Computed values

tetragonal SrMgZnGa2 [I-4m2], at 1 GPa by r2SCAN -> a 4.371 Å, length of lattice vector c 11.25 Å, mass density 4.896 g/cm³, nearest-neighbor distance averaged over all atoms 2.747 Å, shortest bond length from Sr to its first coordination sphere 3.337 Å, longest center-to-vertex distance in the Sr coordination polyhedron 3.561 Å
MgTi5 [P-6m2] by r2SCAN -> a 2.955 Å, length of lattice vector c 14.29 Å, mass density 4.050 g/cm³, nearest-neighbor distance averaged over all atoms 2.842 Å, shortest bond length from Mg to its first coordination sphere 2.955 Å, longest center-to-vertex distance in the Mg coordination polyhedron 3.103 Å
orthorhombic Ba2In2O5 [Ima2] by r2SCAN -> a 16.70 Å, lattice parameter b 6.136 Å, length of lattice vector c 5.983 Å, mass density 6.328 g/cm³, nearest-neighbor distance averaged over all atoms 2.215 Å, shortest bond length from In to its first coordination sphere 2.042 Å; vs lab value: a = 16.754, b = 6.105, c = 5.973 Å (diffraction, on the paper's own axes)
In2Ga2As3Sb [P3m1], -1% biaxial strain in the (0001) plane by r2SCAN -> a 4.186 Å, length of lattice vector c 14.11 Å, mass density 5.549 g/cm³, nearest-neighbor distance averaged over all atoms 2.547 Å, shortest bond length from As to its first coordination sphere 2.468 Å, longest center-to-vertex distance in the As coordination polyhedron 2.627 Å
AlB2-type TiB2 [P6/mmm] by r2SCAN -> a 3.025 Å, length of lattice vector c 3.222 Å, mass density 4.519 g/cm³, nearest-neighbor distance averaged over all atoms 1.956 Å, mean B–neighbor distance (3 nearest neighbors) 1.746 Å; vs lab value: a = 3.03 Å, density 4.45 g/cm³ (ceramic)
rhombohedral Ca2BiTaO6 [R-3] by r2SCAN -> a 5.866 Å, length of lattice vector c 14.16 Å, mass density 6.684 g/cm³, nearest-neighbor distance averaged over all atoms 2.093 Å
monoclinic Ag2GeS3 [Cc], -1% biaxial strain in the (010) plane by HSE06 -> a 6.738 Å, lattice parameter b 12.51 Å, length of lattice vector c 6.586 Å, mass density 4.771 g/cm³, nearest-neighbor distance averaged over all atoms 2.308 Å, shortest bond length from Ge to its first coordination sphere 2.166 Å; vs lab value: unstrained Ag2GeS3 (orthorhombic, Cmc21): density 4.82 g/cm³ (experimental)
tetragonal La2O2Se [I4/mmm], -1% biaxial strain in the (001) plane by r2SCAN -> a 3.980 Å, length of lattice vector c 12.84 Å, mass density 6.350 g/cm³, nearest-neighbor distance averaged over all atoms 2.569 Å, shortest bond length from Se to its first coordination sphere 3.424 Å, longest center-to-vertex distance in the Se coordination polyhedron 4.469 Å
triclinic ScAu4Zn [P-1] by r2SCAN -> a 3.582 Å, lattice parameter b 5.008 Å, length of lattice vector c 6.591 Å, mass density 14.24 g/cm³, nearest-neighbor distance averaged over all atoms 2.767 Å, mean Sc–neighbor distance (10 nearest neighbors) 2.883 Å
rhombohedral NbS2 [R-3m], -1.5% biaxial strain in the (0001) plane by r²SCAN+D3(BJ) -> a 3.320 Å, length of lattice vector c 18.21 Å, mass density 4.500 g/cm³, nearest-neighbor distance averaged over all atoms 2.464 Å, shortest bond length from Nb to its first coordination sphere 2.464 Å, longest center-to-vertex distance in the Nb coordination polyhedron 2.464 Å; vs lab value: unstrained NbS2 (rhombohedral, R3m): density 4.4 g/cm³ (298 K)
hexagonal Ti2TaB6 [P6/mmm] by r2SCAN -> a 5.281 Å, length of lattice vector c 3.246 Å, mass density 7.233 g/cm³, nearest-neighbor distance averaged over all atoms 1.956 Å
tetragonal RuCo2NiSi8 [P4/mmm], +2% biaxial strain in the (001) plane by r2SCAN -> a 5.453 Å, length of lattice vector c 5.373 Å, mass density 5.222 g/cm³, nearest-neighbor distance averaged over all atoms 2.331 Å, shortest bond length from Ni to its first coordination sphere 2.347 Å, longest center-to-vertex distance in the Ni coordination polyhedron 2.347 Å
antiperovskite La3InO [Pm-3m] by r2SCAN -> a 5.086 Å, mass density 6.912 g/cm³, nearest-neighbor distance averaged over all atoms 2.754 Å, shortest bond length from O to its first coordination sphere 2.543 Å, longest center-to-vertex distance in the O coordination polyhedron 2.543 Å; vs lab value: a = 5.19 Å (powder)
triclinic LaSeO3F [P-1], -3% uniaxial strain along [001] by r2SCAN -> a 4.595 Å, lattice parameter b 6.783 Å, mass density 4.285 g/cm³, nearest-neighbor distance averaged over all atoms 1.910 Å, shortest bond length from F to its first coordination sphere 2.334 Å, longest center-to-vertex distance in the F coordination polyhedron 2.339 Å
orthorhombic V5Pt [Cmmm] by PBEsol -> a 4.287 Å, lattice parameter b 12.27 Å, length of lattice vector c 3.009 Å, mass density 9.438 g/cm³, nearest-neighbor distance averaged over all atoms 2.509 Å
B2 TiRu, -4.5% uniaxial strain along [111] by r2SCAN -> a 3.053 Å, mass density 8.712 g/cm³, nearest-neighbor distance averaged over all atoms 2.536 Å, shortest bond length from Ti to its first coordination sphere 2.536 Å, longest center-to-vertex distance in the Ti coordination polyhedron 2.679 Å, average transverse strain 1.533 %; vs lab value: unstrained TiRu (B2, Pm-3m): a = 3.067 Å